How well do first-principles methods describe C3H8ON2F (P1)?

### Volume
| source | value | notes |
|---|---|---|
| r2SCAN+rVV10 | 7.75 Å³/atom | calculated |
| HSE06+D3 | 8.02 Å³/atom | calculated |
| lab | 8.15 Å³/atom | 293 K, diffraction |